Simulation summary

## Zr3HfCN3 in P4/mmm
r2SCAN meta-GGA results
length of lattice vector a: 4.603 Å
cell length c: 4.597 Å
mass density: 8.631 g cm⁻³
mean nearest-neighbour (NN) spacing: 2.299 Å

## tetragonal Sc2ZnSb4 in P-4m2, -1.6% biaxial strain in the (001) plane
r2SCAN meta-GGA results
length of lattice vector a: 4.109 Å
cell length c: 9.987 Å
mass density: 6.324 g cm⁻³
mean nearest-neighbour (NN) spacing: 2.838 Å
shortest Sb–X distance (X in the first shell): 2.644 Å
longest Sb bond length in the first coordination shell: 3.138 Å

## 4H-germanium, +1% uniaxial strain along [0001]
r2SCAN meta-GGA results
length of lattice vector a: 3.999 Å
cell length c: 13.28 Å
mass density: 5.247 g cm⁻³
mean nearest-neighbour (NN) spacing: 2.457 Å
shortest Ge–X distance (X in the first shell): 2.457 Å
longest Ge bond length in the first coordination shell: 2.490 Å
expt.: unstrained Ge (4-layer polytype, P63/mmc): a = 3.99, c = 13.107 Å (powder X-ray diffraction refinement); unstrained Ge (diamond structure, Fd-3m): density = 5.4 g/cm³

## monoclinic Ta2Pt2SiGe in Pm
r2SCAN meta-GGA results
length of lattice vector a: 4.208 Å
lattice constant b: 3.513 Å
cell length c: 6.541 Å
mass density: 14.94 g cm⁻³
mean nearest-neighbour (NN) spacing: 2.524 Å
lattice angle β of the conventional cell: 101.3 degrees

## wurtzstannite CZTS
HSE06 hybrid DFT results
length of lattice vector a: 7.652 Å
lattice constant b: 6.668 Å
cell length c: 6.334 Å
mass density: 4.515 g cm⁻³
mean nearest-neighbour (NN) spacing: 2.338 Å
expt.: Cu2ZnSnS4 (I-4): density = 4.404 g/cm³ (single crystal)

## rhombohedral Ru2Co3Si10 in R-3m, at 2.5 GPa
r2SCAN meta-GGA results
length of lattice vector a: 3.745 Å
cell length c: 49.11 Å
mass density: 5.510 g cm⁻³
mean nearest-neighbour (NN) spacing: 2.316 Å
shortest Co–X distance (X in the first shell): 2.236 Å
longest Co bond length in the first coordination shell: 2.310 Å

## tin monoxide (SnO), two-dimensional (2D) nanosheet
GGA-PBEsol results
length of lattice vector a: 3.782 Å
mean nearest-neighbour (NN) spacing: 2.228 Å
thickness excluding van der Waals radii: 2.355 Å

## orthorhombic chlorine (Cl) in Pbca
HSE06+D3 results
length of lattice vector a: 7.699 Å
lattice constant b: 7.936 Å
cell length c: 8.563 Å
mass density: 1.800 g cm⁻³
mean nearest-neighbour (NN) spacing: 1.970 Å
shortest Cl–X distance (X in the first shell): 1.970 Å
expt.: Cl2 (orthorhombic, Cmce): density = 2030 kg/m³, or 2.03 g/cm³

## monoclinic benzene (C6H6) in P21/c, -3% biaxial strain in the (001) plane
HSE06+D3 results
length of lattice vector a: 5.464 Å
lattice constant b: 5.396 Å
cell length c: 8.077 Å
mass density: 1.162 g cm⁻³
mean nearest-neighbour (NN) spacing: 1.083 Å
shortest C–X distance (X in the first shell): 1.083 Å

## trigonal TiSnTaS6 in P3m1, -1% uniaxial strain along [11-20]
r²SCAN+D3(BJ) results
length of lattice vector a: 3.479 Å
cell length c: 17.60 Å
mass density: 4.892 g cm⁻³
mean nearest-neighbour (NN) spacing: 2.475 Å
shortest Ti–X distance (X in the first shell): 2.428 Å
longest Ti bond length in the first coordination shell: 2.442 Å

## monoclinic Ge5Se5S in Cm
GGA-PBEsol results
length of lattice vector a: 6.611 Å
lattice constant b: 11.39 Å
cell length c: 6.703 Å
mass density: 5.523 g cm⁻³
mean nearest-neighbour (NN) spacing: 2.587 Å
lattice angle β of the conventional cell: 109.7 degrees

## Ga3Al5P7As in R3m, +0.75% biaxial strain in the (0001) plane
HSE06 hybrid DFT results
length of lattice vector a: 3.910 Å
cell length c: 75.82 Å
mass density: 3.155 g cm⁻³
mean nearest-neighbour (NN) spacing: 2.373 Å
shortest Ga–X distance (X in the first shell): 2.371 Å
longest Ga bond length in the first coordination shell: 2.386 Å